(010)-oriented Ag3 F8 surface [P21/c], F termination above Ag and F; DFT-r2SCAN; sphere-integrated magnetic moment of the topmost silver atoms: 0.00 Bohr magnetons
(21-34)-oriented Ca3 O6 Ru1 surface [R-3], Ca3O6 termination above 2 Ru; DFT-r2SCAN; surface energy: 0.89 J m-2
Os1 Sb1 Se1 [P21/c], point defect V_{Sb}^0, Sb-rich chemical potentials; DFT-r2SCAN; formation enthalpy: 4.07 eV
InNbO4 [P2/c], O vacancy, site 4g at 0.24 0.12 0.6, in the growth that favours it most; r2SCAN with HSE06 band edges (remark: further charges may be stable); defect formation energy at mid-gap: 0.26 eV
Ge1 Ir1 Se1 [P21], point defect F_{Se}, Wyckoff site 2a, x = 0.34, y = 0.26, z = 0.94; DFT-HSE06; trap level E_t − E_v (+/0): 0.53 eV; trap depth E_c − E_t (+/0): 0.82 eV; trap level E_t − E_v (0/−): 0.63 eV; trap depth E_c − E_t (0/−): 0.72 eV
B6 Ca2 O11 [P21/c], point defect V_{B}, 4e site, x = 0.2, y = 0.24, z = 0.31, in the growth limit that most favours the defect; r2SCAN with HSE06 band edges (remark: further charges may be stable); formation energy in the -3 charge state with the Fermi level at the valence band maximum: 13.16 eV
(011)-oriented Al2 Ca3 Zn9 surface [Immm], a half-occupied layer of Zn termination above Zn and CaZnAl; DFT-r2SCAN; WF: 3.77 eV
Bi1 Sb1 Te3 [P2/m], vacancy-mediated bismuth self-diffusion, ion charge: 3, path: the easiest; r2SCAN+rVV10 on a learned potential's paths; barrier height for migration: 1.47 eV
N1 Na1 O1 [P21/c], point defect Cl_{O}, 4e site (0.03, 0.15, 0.86), in equilibrium with the decomposition products of the host; r2SCAN with HSE06 band edges; formation energy in the +1 charge state with the Fermi level at the valence band maximum: 0.97 eV; formation energy in the 0 charge state with the Fermi level at the valence band maximum: 2.40 eV; formation energy in the -1 charge state with the Fermi level at the valence band maximum: 5.21 eV
(311)-oriented rock-salt CdS surface, a half-occupied layer of S termination above Cd; DFT-r2SCAN; isotropic surface stress f (tensile positive): 0.2 N/m
B1 MgO, Sc_{Mg}–Na_{Mg} center; DFT-HSE06; spin magnetic moment in the 0 charge state: 0 Bohr magnetons
Ba3SrSb2O9 [P-1], La on Ba's site, site 2i at 0.01 1.0 0.25; DD-RSH-CAM; trap level E_t − E_v (+/−): 5.37 eV; trap depth E_c − E_t (+/−): 1.47 eV
(110)-oriented B1 BaO surface, a half-occupied layer of BaO termination above BaO; DFT-r2SCAN; isotropic surface stress f (tensile positive): 0.5 N/m
Ga1 In1 O4 Zn1 [P2/m], Si_{Ga}–Al_{Ga} center, alloy with ordered site occupancy; DFT-r2SCAN; pair binding energy for (Al_{Ga}-Si_{Ga})^+ formed from Al_{Ga}^0 + Si_{Ga}^+ (positive = bound): 0.05 eV
Ge1 Te4 Zr1 [Cmc21], point defect As_{Te}, lattice site 4a (0 0.48 0.47), growth environment most favourable for its incorporation; r2SCAN+rVV10 with HSE06 band edges; defect formation energy at mid-gap: 0.41 eV
carlfriesite (CaTe3O8), point defect F_{O}, Wyckoff site 8f, x = 0.1, y = 0.24, z = 0.12; r2SCAN with HSE06 band edges; trap level E_t − E_v (+/−): 2.28 eV; trap depth E_c − E_t (+/−): 1.42 eV
(10-11)-oriented B2 K3 Nb3 O12 surface [P-62m], a half-occupied layer of NbO termination above K, from the bulk band edges; DFT-HSE06; EA: 2.96 eV
(10-10)-oriented Al2 Co1 Zr6 surface [P-62m], Zr termination above Al; DFT-r2SCAN; WF: 3.83 eV
(10-14)-oriented Mn3 O7 Zn1 surface [R-3], O termination above O and Mn; r2SCAN+U; filled surface-state position with respect to the VB maximum: 1.01 eV; isotropic surface stress f (tensile positive): 0.2 N/m
(11-2)-oriented Ca1 F5 Mn1 surface [C2/c], F termination above F and F, from the bulk band edges; DFT-HSE06; EA: 4.72 eV
Bi1 I1 O4 [Pca21], point defect V_{O}, Wyckoff site 4a, x = 0.12, y = 0.22, z = 0.39; r2SCAN+rVV10 with HSE06 band edges (remark: further charges may be stable); trap level E_t − E_v (2+/0): 1.50 eV; trap depth E_c − E_t (2+/0): 2.04 eV
(111)-oriented Fe1 V1 surface [Pm-3m], Fe termination above V and, on the other side, V termination above Fe; DFT-r2SCAN; mean specific surface energy: 2.65 J m-2; mean direction-averaged surface stress (tensile positive): 1.0 N/m
(112)-oriented In5 Rh1 Tb1 surface [P4/mmm], 2 In termination above TbRhIn; DFT-r2SCAN; isotropic surface stress f (tensile positive): 1.9 N/m
zinc-blende GaP [F-43m], (110) surface, ending in GaP over GaP, from the bulk band edges; DFT-r2SCAN; EA: 3.66 eV [observed: electron affinity = 3.74 eV ((110) face, photoemission ionisation energy less the band gap)]
ScPtZn [Cmcm], (130) surface, ending in Pt over Sc; DFT-r2SCAN; isotropic surface stress f (tensile positive): 1.5 N/m
LiUBr4 [C2/m]; r2SCAN+rVV10; electron affinity of the monolayer: 3.51 eV; layer thickness d (between outermost atomic centres): 3.30 Å; bulk interlayer spacing: 6.29 Å; shortest distance between atoms in adjacent layers: 3.91 Å
Cu2GeS3 [Imm2], dilute Ga solute; DFT-r2SCAN (remark: it replaces Ge); enthalpy of solution at saturation: 0.00 eV; volume change: -1.0 Å³ per solute atom
(01-120)-oriented Hg1 In4 P4 S1 surface [R3m], Hg termination above In4P4S, from the bulk band edges; DFT-HSE06; ionization energy: 5.53 eV
(001)-oriented Ba2 La1 Nb1 O6 surface [C2/m], a half-occupied layer of La termination above O; DFT-r2SCAN; calculated forbidden gap width at the crystal surface: 2.44 eV
anorthite (CaAl2Si2O8) [P-1], point defect F_{O}, site multiplicity 2, Wyckoff letter i, coordinates 0.01, 0.07, 0.33; r2SCAN with HSE06 band edges; trap level E_t − E_v (+/−): 4.74 eV; trap depth E_c − E_t (+/−): 1.98 eV
(010)-oriented orthorhombic CaZrO3 surface [Pnma], CaO termination above O and, on the other side, O termination above Zr; DFT-r2SCAN; mean specific surface energy: 1.30 J m-2; filled surface-state position with respect to the VB maximum: 0.66 eV; offset of the empty surface band minimum below the bulk CBM: 0.32 eV; mean direction-averaged surface stress (tensile positive): 0.3 N/m
Ca2 O3 Zn1 [Cmc21], point defect Zn_{i}; r2SCAN with HSE06 band edges (remark: further charges may be stable); trap level E_t − E_v (2+/+): 2.82 eV; trap depth E_c − E_t (2+/+): 1.25 eV; trap level E_t − E_v (+/0): 3.09 eV; trap depth E_c − E_t (+/0): 0.98 eV